Computed values

La6P5S (space group C2/m), (010) surface, 6.3 Å film | DFT (PBEsol) | work function φ 3.18 eV
Ag<sub>5</sub>Cu<sub>2</sub> (space group R-3m), (11-20) surface, thickness t = 7.0 Å | r2SCAN meta-GGA | work function φ 4.19 eV
Y<sub>3</sub>Si, thin (010)-oriented layer, t ≈ 14 Å, outermost Y atoms replaced with Lu | rev-vdW-DF2 | work function φ 3.01 eV
Ga<sub>2</sub>TeS, neutral V<sub>Ga</sub> defect (next to 1 Ga, 2 S and 1 Te) in a sheet, 32 atoms/cell | DFT-LDA (remark: doubtful) | work function φ 5.62 eV
TaRh<sub>2</sub> (space group Cmcm), (0 0 1) surface, thickness t = 5.8 Å | HSE06 hybrid DFT | work function φ 4.65 eV
CaMg<sub>2</sub>Cu<sub>4</sub> (space group I4/mmm), (1 0 0) surface, thickness t = 9.9 Å | r2SCAN+rVV10 | work function φ 4.05 eV
Cs2TlMnCl6, (110) film, about 8 Å thick (on the ordered crystal's own axes), with I for the outermost Cl | r2SCAN meta-GGA | work function φ 5.68 eV
La<sub>5</sub>Se<sub>4</sub>S (space group I4/mmm), (1 0 0) surface, thickness t = 8.5 Å | TASK | work function φ 1.47 eV
BaMgAgGa (space group R3m), (11-20) surface, 9.4 Å film | DFT (PBEsol) | work function φ 3.26 eV
Mg2Si (space group P4/nmm), (100) surface, 8.3 Å film | r2SCAN meta-GGA | work function φ 3.58 eV
Ca<sub>2</sub>Mg<sub>4</sub>Zn, thin (0001)-oriented layer, ≈15-Å-thick layer with the outermost Mg substituted by Cd, indices in the ordered crystal's lattice basis | DFT-LDA | work function φ 4.12 eV
Pt<sub>2</sub>PdSn<sub>6</sub> (space group P-3m1), (10-10) surface, thickness t = 3.9 Å | DFT (PBEsol) | work function φ 4.56 eV
Cu<sub>5</sub>GaAl<sub>2</sub> (space group I4/mmm), (1 0 0) surface, thickness t = 4.2 Å | DFT (PBEsol) | work function φ 4.78 eV
Mg<sub>8</sub>Bi (space group I4/mmm), (1 1 0) surface, thickness t = 13.7 Å | MS-PBEl | work function φ 3.71 eV
Co<sub>4</sub>ZnGa<sub>3</sub> (space group R-3m), (11-20) surface, thickness t = 4.0 Å | DFT (PBEsol) | work function φ 4.69 eV
gallium monosulfide (space group Pnnm), (0 1 0) surface, thickness t = 9.3 Å | mTASK | work function φ 4.67 eV [experiment: GaS (P63/mmc): work function 5.8 eV (ultraviolet photoemission in ultrahigh vacuum)]